Computed values

According to DFT (PBEsol), HfZrSn2O8 (P-4m2) has an elastic constant C33 of 222.1 GPa, an elastic constant C44 of 23.99 GPa, a Poisson's ratio (Hill average) of 0.387, a longitudinal speed of sound in a polycrystal of 6.055 km/s, a transverse speed of sound in a polycrystal of 2.598 km/s and an elastic Debye temperature of 362.8 K.

According to DFT (PBEsol), 51R-silicon carbide (#160) has a lattice constant a of 3.078 Å, a lattice constant c of 128.4 Å, a density of 3.223 g/cm³, a mean distance to the nearest neighbour of 1.885 Å and a shortest distance from Si to another atom of 1.884 Å. In the lab, it shows a = 3.08, c = 129 Å (51R) and a density of 3.218 g/cm³ (51R, 300 K).

According to PBEsol0, Sn5S7Se3 (P3m1) (P3m1 order with 20% unlike pairs) (remark: doubtful: it includes the strain energy of another functional's geometry) has an energy relative to the P3m1 order with 30% unlike pairs of 0.128 meV/atom.

According to DFT (PBE), monoclinic nickel mercury silicide Ni4Hg3Si3 (#6) has a calculated band gap of 0.00 eV.

At the Stillinger-Weber (force field) level, an ultrathin sheet of WTe2 (tungsten telluride) (-3% uniaxial strain along the shortest lattice vector) shows an energy relative to the unstrained cell of 8.989 meV/atom and a uniaxial stress, positive in tension of -2.634 N/m.

At the DFT-LDA level, Ge (germanium) (remark: without LO-TO splitting) shows a highest zone-center phonon of 295 cm-1. Experiment gives Ge (Fd-3m) a highest zone-centre phonon of 300.5 cm⁻¹ (diamond cubic, 300 K, micro-Raman spectroscopy).

At the DFT (PBEsol) level, fluorite-type nickel disilicide ([001]–[110] shear strain: +3.6%) shows a mean distance to the nearest neighbour of 2.314 Å, a shortest distance from Si to its first shell of neighbours of 2.314 Å and a longest distance from Si to its first shell of neighbours of 2.354 Å.

At the HSE06 hybrid DFT level, orthorhombic barium titanium tin oxide Ba2TiSnO6 (#38) (+2.4% [100] uniaxial strain, lateral dimensions fixed) shows a calculated smallest direct gap of 3.866 eV.

At the DFT (PBE) level, ZnNiO2 (R-3m) shows a volume of 9.7 Å³/atom.

At the MACE-MPA-0 (machine-learned potential) level, hexagonal RbCa4AsO3 (#187) (remark: without LO-TO splitting) shows a highest zone-center phonon of 476 cm-1.

According to r2SCAN meta-GGA, AuCu3-type lanthanum tristannide (+1.5% uniaxial deformation along [001]) has an energy relative to the unstrained cell of 0.744 meV/atom and a uniaxial stress, positive in tension of 0.618 GPa.

At the SevenNet-l3i5 (machine-learned potential) level, rhombohedral hafnium zirconium tin selenide Hf2ZrSnSe8 (#160) shows a volume of 24.6 Å³/atom.

According to DFT (PBE), cubic TlO4F (#216) has a lowest optical phonon at the zone centre (negative if imaginary) of -613.9 cm⁻¹.

According to PET-OMAD-S (machine-learned potential), hexagonal niobium molybdenum nitride NbMoN2 (#194) has a shear modulus (Hill average) of 211.3 GPa, a Young's modulus (Hill average) of 518.9 GPa, an elastic constant C11 of 547.2 GPa, an elastic constant C12 of 180.7 GPa, an elastic constant C13 of 180.8 GPa and an elastic constant C33 of 697.9 GPa.

At the DFT (PBE) level, NiAs-type MnN (P63/mmc) (remark: not the ground state) shows a volume of 8.4 Å³/atom.

At the PET-OMat-S (machine-learned potential) level, monoclinic magnesium zinc oxide MgZn2O3 (#8) (-0.8% equibiaxial strain in (001)) shows an energy relative to the unstrained cell of 0.996 meV/atom and a mean in-plane stress, positive in tension of -1.611 GPa.